Formula  Space group  Case  Method  Remark  Result  experimental value
tetragonal Al2CoRu  P4/mmm  -  DFT-LDA  -  lowest zone-center optical phonon frequency (negative if imaginary) 184.1 cm⁻¹  -
β-Si3N4  P6_3/m  +3% shear deformation between [1-100] and [11-20]  HSE06@PBE  -  calculated minimum direct band gap 5.955 eV  unstrained Si3N4 (cubic spinel, Fd-3m): band gap 4.8 eV (powder, soft X-ray absorption and emission spectroscopy)
hexagonal VCoTe4  P-6m2  -  rev-vdW-DF2  -  density of electronic states g(E) within roughly 0.2 eV on either side of the Fermi level 0.658 states/eV per atom; spin polarization near E_F -35.71 %; largest atomic spin magnetic moment 0.740 Bohr magnetons  -
tetragonal ordered Zr0.5Ti0.5N  P4/mmm  -  MACE-MPA-0 (machine-learned potential)  -  formation enthalpy -1.68 eV/atom  -
SrAuMnAs2  I-4m2  -  WC  -  density of electronic states g(E) within roughly 0.2 eV on either side of the Fermi level 0.261 states/eV per atom; spin polarization near E_F 54.31 %; largest atomic spin magnetic moment 3.647 Bohr magnetons  -
α-GeS  -  +3.6% (100) biaxial strain, out-of-plane dimension fixed  HSE06@PBE  -  calculated minimum direct band gap 2.185 eV  unstrained GeS (Pnma): smallest direct gap 1.6 eV (single crystal, room-temperature absorption)
rhombohedral FeCuSe2  R-3m  initialized in the R-3m phase  PET-OMat-S (machine-learned potential)  -  bulk modulus B_0 71 GPa  -
NaNbN2  R-3m  -  DFT (PBEsol)  doubtful  direction-averaged hole mass m_h (harmonic mean) 0.312 m0  -
orthorhombic Mo2Re2TaP5  Amm2  under an applied pressure of 2.5 GPa  DFT-LDA  -  V/N 14.0 Å³/atom  -
tetragonal C3Si  P-4m2  -  DFT (r2SCAN)  -  G_VRH 278.4 GPa; Hill Young's modulus E_H 631.9 GPa; stiffness matrix element C11 666.6 GPa; stiffness matrix element C12 19.16 GPa; stiffness matrix element C13 134.5 GPa  -
tetragonal ordered CdS0.2Se0.8  I-4m2  -  PET-OMAD-S (machine-learned potential)  -  bulk modulus B_0 53 GPa  -
Ag2PbSnS4  C2/m  -  DFT (PBEsol)  -  lattice constant a 12.48 angstrom; lattice parameter b 3.870 angstrom; unit-cell edge length c 6.811 angstrom; volumetric mass density 6.892 g/cm^3; ⟨d_NN⟩ 2.671 angstrom; β (conventional cell) 101.0 deg  -